Computed values

## TiAg7K24F48 [P-1, triclinic]
r²SCAN results
remark: the magnetic order is undecided
net magnetic moment μ: 0.1 μB/atom

## (10-11) NaSiP surface [P6_3mc, hexagonal]
r²SCAN+rVV10 results
remark: may be polar
surface energy per unit area: 0.9 J m-2

## Mn2ThSi2 [I4/mmm, tetragonal]
r²SCAN results
E_form: -0.6 eV/atom

## PbAg3Se4 [I-42m, tetragonal]
r²SCAN+rVV10 results
E_form: -0.1 eV/atom

## La2O [P4/mmm, tetragonal]
r²SCAN+rVV10 results
shear modulus: 32 GPa
Young's modulus (Y): 84 GPa

## Mg3Rh4As [I4/mmm], (116) surface
r²SCAN results
electron work function: 4.0 eV

## ZnCa2N2 [I4/mmm, tetragonal]
HSE06 results
calculated energy band gap: 1.6 eV
measured: band gap 1.6 eV (crystalline ZnCa2N2, powder)

## (20-3) Cr7YNd8O24 surface [P-1, triclinic]
r²SCAN results
surface energy per unit area: 1.5 J m-2

## ordered Mg0.5Cd0.5Se [P-4m2, tetragonal]
G0W0@r²SCAN results
calculated G0W0 band gap: 3.08 eV

## Ga2Ba3O6 [C2/c, monoclinic]
HISS results
HISS-predicted energy gap: 5.30 eV
offset of the lowest direct gap above the band gap calculated with HISS: 0.00 eV

## Nb3Ta4 [R-3m, rhombohedral]
r²SCAN results
B0: 191 GPa

## HoP [Fm-3m, cubic]
r²SCAN+rVV10 results
B0: 96 GPa

## Sn2Li2S3 [C2/c, monoclinic]
r²SCAN+rVV10 results
B0: 26 GPa

## Ru3WSi2 [P-3m1, trigonal]
r²SCAN results
calculated energy band gap: 0.0 eV

## ZrAlLiO4 [Imma, orthorhombic]
r²SCAN results
cell volume per atom: 11 Å3/atom

## Hg27AsS26 [F-43m, cubic]
HSEsol results
mass density: 7.75 g/cm³
ΔE vs. competing phases: 24 meV/atom

## Ru2BaGe2 [I4/mmm, tetragonal]
r²SCAN results
E_form: -0.5 eV/atom

## Ag2SiO3 [P2_12_12_1, orthorhombic]
evGW0 from r²SCAN results
smallest direct gap from eigenvalue self-consistent GW0: 2.63 eV

## CuLaGe2 [Cmcm, orthorhombic]
r²SCAN results
average vacancy-set energy: 1.12 eV

## ordered CoGe0.25Si0.75 [P2_1/m, monoclinic], nonmagnetic calculation
r²SCAN results
E_form: -0.3 eV/atom

## Tb2Pt12Si7 [P-3]
r²SCAN results
cell volume per atom: 16 Å3/atom

## InAsSe [C2/m, monoclinic]
r²SCAN+rVV10 results
cell volume per atom: 27 Å3/atom

## HfTeO5 [C2/c, monoclinic]
r²SCAN results
E_form: -2.2 eV/atom

## LaAu2Zn4 [P42/mnm], neutral Zn vacancy, Zn-rich
r²SCAN results
defect formation energy: 0.8 eV

## Er5As4Se [Immm, orthorhombic]
r²SCAN+rVV10 results
shear modulus: 63 GPa
Young's modulus (Y): 154 GPa

## Mn2RhTe6 [P-31m]
r²SCAN+rVV10 results
cell volume per atom: 26 Å3/atom

## B2C18O4F12 [C2/c, monoclinic]
r²SCAN results
E_form: -0.9 eV/atom

## In7V8WO32 [C2/m]
r²SCAN results
E_form: -2.3 eV/atom

## Ca2Zn16Al [R3m], (10-11) surface
r²SCAN results
remark: on the CaZn2 side of (10−11), next to Al, Ca and Zn
Ea(N2* dissociation, r2SCAN): 2.07 eV
dissociative adsorption barrier of gas-phase N2 (r2SCAN): 1.79 eV
dissociative chemisorption energy of N2 with fragments on neighbouring sites at the r²SCAN level: -0.40 eV
ETS for N2 dissociation in r2SCAN: 1.790 eV

## orthorhombic BiF3, neutral Bi vacancy (VBi)
r²SCAN+rVV10 results
vacancy-induced change in total magnetic moment: 1 μ_B

## Zn2Ge3O8 [P4_332, cubic]
HSE06 results
calculated Eg^dir: 4.64 eV
calculated band gap with SOC: 4.60 eV
mass density: 5.68 g/cm³
ΔE vs. competing phases: 7 meV/atom
measured: density 5.72 g/cm³ (ordered spinel, X-ray density)

## InSb3Te6 [R-3m, rhombohedral]
rev-vdW-DF2 results
mass density: 6.40 g/cm³
ΔE vs. competing phases: -1 meV/atom
D(EF): 0.04 per eV per atom